{"formula": "tetragonal CaYPd6", "sg": "P4/mmm, No. 123", "xc": "r²SCAN", "formation energy [eV atom⁻¹]": -0.7}
{"formula": "tetragonal TaWSi4", "sg": "P4/mmm, No. 123", "xc": "r²SCAN", "formation energy [eV atom⁻¹]": -0.3}
{"formula": "tetragonal CuInGeSe4", "sg": "I-4, No. 82", "xc": "r²SCAN", "formation energy [eV atom⁻¹]": -0.5}
{"formula": "monoclinic Sc2Ti3Si4", "sg": "P21/c, No. 14", "xc": "r²SCAN", "formation energy [eV atom⁻¹]": -0.9}
{"formula": "monoclinic Pr3AsS5Cl2", "sg": "Cc, No. 9", "xc": "r²SCAN+rVV10", "formation energy [eV atom⁻¹]": -2.0}
{"formula": "monoclinic ordered W0.125Mo0.875Se2", "sg": "Cm, No. 8", "xc": "r²SCAN+rVV10", "formation energy [eV atom⁻¹]": -0.7}
{"formula": "orthorhombic YPdSi", "sg": "Pmmn, No. 59", "xc": "r²SCAN", "formation energy [eV atom⁻¹]": -1.1}
{"formula": "monoclinic SrZn2Te3", "sg": "Cc, No. 9", "xc": "r²SCAN+rVV10", "formation energy [eV atom⁻¹]": -0.9}
{"formula": "monoclinic ZnInSiAs3", "sg": "Cm, No. 8", "xc": "r²SCAN+rVV10", "formation energy [eV atom⁻¹]": -0.3}
{"formula": "tetragonal CuGa2Te4", "sg": "I-42m, No. 121", "xc": "r²SCAN+rVV10", "formation energy [eV atom⁻¹]": -0.3}
{"formula": "tetragonal RhAu", "sg": "P4/mmm, No. 123", "case": "no spin", "xc": "r²SCAN+rVV10", "formation energy [eV atom⁻¹]": 0.2}
{"formula": "rhombohedral HfZr3O", "sg": "R-3, No. 148", "xc": "r²SCAN", "formation energy [eV atom⁻¹]": -1.2}
{"formula": "hexagonal Ba3MgIr2O9", "sg": "P63/mmc, No. 194", "xc": "r²SCAN", "formation energy [eV atom⁻¹]": -2.2}
{"formula": "Al2SnO5", "sg": "Cmcm", "xc": "PBE0", "formation energy [eV atom⁻¹]": -2.5}
{"formula": "rhombohedral CaTaN2", "sg": "R-3m, No. 166", "measured": "formation enthalpy -643.7 kJ/mol (powder, high-temperature oxide melt drop solution calorimetry)", "xc": "r²SCAN", "formation energy [eV atom⁻¹]": -1.4}
{"formula": "tetragonal Ba4SrAu2O8", "sg": "I4/mmm, No. 139", "xc": "r²SCAN", "formation energy [eV atom⁻¹]": -2.1}
{"formula": "rhombohedral YTi15S32", "sg": "R-3m, No. 166", "xc": "r²SCANh", "formation energy [eV atom⁻¹]": -1.5}
{"formula": "tetragonal DyAgTe2", "sg": "P-421m, No. 113", "xc": "r²SCAN+rVV10", "formation energy [eV atom⁻¹]": -1.1}
{"formula": "monoclinic ScS2", "sg": "C2/m, No. 12", "xc": "r²SCAN", "formation energy [eV atom⁻¹]": -1.8}
{"formula": "tetragonal Ca2AgZn", "sg": "P4/mmm, No. 123", "xc": "r²SCAN+rVV10", "formation energy [eV atom⁻¹]": -0.2}
{"formula": "orthorhombic Tb2TeSe2", "sg": "Immm, No. 71", "xc": "r²SCAN+rVV10", "formation energy [eV atom⁻¹]": -2.0}
{"formula": "trigonal Cu4MnTe4", "sg": "P-3m1, No. 164", "xc": "r²SCAN+rVV10", "formation energy [eV atom⁻¹]": -0.1}
{"formula": "hexagonal YHf2B6", "sg": "P6/mmm, No. 191", "xc": "r²SCAN", "formation energy [eV atom⁻¹]": -0.9}
{"formula": "tetragonal Cu4Hg8PtGa3S16", "sg": "I-4, No. 82", "xc": "r²SCAN", "formation energy [eV atom⁻¹]": -0.4}
{"formula": "monoclinic Ni3RuSi4", "sg": "Pm, No. 6", "xc": "r²SCAN", "formation energy [eV atom⁻¹]": -0.5}
{"formula": "Y3Bi8InTa4O28", "sg": "P2/m", "xc": "r²SCANh", "formation energy [eV atom⁻¹]": -2.3}
{"formula": "chrysoberyl (beryllium aluminate)", "measured": "formation enthalpy -2301 kJ/mol (298 K, Kubaschewski's thermochemical tables)", "xc": "r²SCAN", "formation energy [eV atom⁻¹]": -3.2}
{"formula": "Sr2Pt2Ga", "sg": "C2/c", "xc": "r²SCAN", "formation energy [eV atom⁻¹]": -0.9}
{"formula": "rhombohedral Pt3GaB", "sg": "R32, No. 155", "xc": "r²SCAN", "formation energy [eV atom⁻¹]": -0.4}
{"formula": "YRh3B2", "sg": "P6/mmm", "xc": "r²SCAN+rVV10", "formation energy [eV atom⁻¹]": -0.8}
{"formula": "orthorhombic lithium gallium selenide", "xc": "r²SCAN", "formation energy [eV atom⁻¹]": -1.1}
{"formula": "monoclinic BiSnSe2Br", "sg": "C2/m, No. 12", "xc": "r²SCAN+rVV10", "formation energy [eV atom⁻¹]": -0.5}